Computed values

With HSE06+D3, we obtain for C$_{6}$N$_{4}$ in Pm$\bar{3}$m a theoretical band gap E$_{g}$ of 4.69 eV. Calculations on Al$_{6}$CuRu$_{2}$ in Immm with PBEsol yield a compression modulus of 114 GPa. With HSE06, we obtain for MoKRbCl$_{4}$Br$_{2}$ in C2 (+2.4% [001] uniaxial strain) a theoretical band gap E$_{g}$ of 1.29 eV. With HSE06+D3(BJ), we obtain for NaHSe in C2/m an optical absorption threshold at 10 per micron of 4.434 eV, a R(589 nm) of 8.754 %, a refractive index at a wavelength of 589 nm of 1.840, an absorption index k at 589 nm of 0.000 and a refractive index at a wavelength of 193 nm of 2.007. Calculations on Mo$_{5}$VGe$_{2}$ in P$\bar{4}$m2 with TM yield a DOS within ~0.2 eV of E$_{F}$ of 0.504 states/eV per atom. Calculations on C6H4BCl3N2Se in C2/m (at 1.5 GPa) with HISS yield an electron effective mass m* of 2.16 m_e. Calculations on rocksalt SrS with HSE06 yield a theoretical band gap E$_{g}$ of 3.47 eV. In experiments on SrS (Fm-3m), the band gap is 4.1 eV (298 K). With r2SCAN, we obtain for Hg2Mg2STe3 in Pmmm a ΔE$_{f}$ of -0.56 eV/atom. Calculations on CuZrN2 in P3m1 with PBEsol (remark: without LO-TO splitting) yield a top zone-centre optical mode of 633 cm^-1. Calculations on MgPdLa$_{2}$Sb$_{2}$O$_{2}$ in P$\bar{4}$m2 with MS-PBEl yield a DOS within ~0.2 eV of E$_{F}$ of 0.301 states/eV per atom. Calculations on AlSrB$_{2}$O$_{6}$ in R$\bar{3}$ (under 4 GPa pressure) with LDA yield an atomic volume of 10.0 Å3/atom. With PBEsol, we obtain for InRuF$_{6}$ in R$\bar{3}$m (remark: not the ground state) an elastic tensor component C$_{44}$ of 6.18 GPa, a largest single-site spin moment (m$_{max}$) of 1.670 Bohr magnetons, a polycrystalline Poisson's ratio ν (Hill average) of 0.328, a polycrystalline P-wave velocity of 2.165 km/s, a transverse acoustic velocity v$_{T}$ in polycrystalline form of 1.096 km/s and an elastic-constant Debye temperature T$_{D}$ of 147.2 K. Calculations on Ga$_{3}$NiZr$_{2}$ in R$\bar{3}$m with PBEsol yield an atomic volume of 15.8 Å3/atom. With rev-vdW-DF2, we obtain for SnBa$_{2}$I$_{6}$ in R$\bar{3}$m (constrained to the Sr$_{2}$SnI$_{6}$ lattice) (remark: doubtful) an orientationally averaged effective hole mass (harmonic average) of 1.843 m_e. With r2SCAN-L, we obtain for MoSrO$_{4}$ in I4$_{1}$/amd an atomic volume of 16.8 Å3/atom. Experiment gives MoSrO4 (I41/a) a volume of 14.71 Å³/atom (diffraction). With SevenNet-0 (machine-learned potential), we obtain for Sc3AsSeS in Imm2 (-1.5% biaxial strain in the (001) plane) a strain-induced change in total energy of 3.400 meV atom⁻¹ and a mean in-plane stress σ$_{∥}$ (positive = tensile) of -1.865 GPa. Calculations on BeHg3S4 in P-43m (at 1 GPa) with LDA yield an atomic volume of 21.1 Å3/atom. Calculations on NbRh2Zn in Fm-3m with r2SCAN yield a ΔE$_{f}$ of -0.54 eV/atom. With r2SCAN+D3(BJ), we obtain for CO2 in Pbcn an electron effective mass m* of 0.71 m_e. With HSE06, we obtain for AlTi$_{2}$BaO$_{6}$ in Cm (-1% [001] uniaxial strain) a magnetic moment per atom of 0.10 μ_B/atom. With r2SCAN, we obtain for Al$_{4}$In$_{2}$As$_{3}$P$_{3}$ in P3m1 an atomic volume of 23.3 Å3/atom. Calculations on Cu$_{2}$BeGeS$_{4}$ in I$\bar{4}$ (under biaxial strain of -1% in the (001) plane) with HSE06 yield an atomic volume of 17.1 Å3/atom. Calculations on PtSnTiS$_{6}$ in R3 (+2% (0001) biaxial strain, out-of-plane dimension fixed) with TASK yield a theoretical minimum vertical band gap of 1.212 eV. Calculations on Al$_{4}$InFe$_{7}$ in P$\bar{3}$m1 with r2SCAN yield a ρ$_{calc}$ of 6.425 g cm⁻³, an average nearest-neighbour interatomic distance of 2.469 Å, a lattice parameter a of 4.208 Å, a c of 10.34 Å and an average In-site bond length (14 nearest neighbors) of 2.796 Å.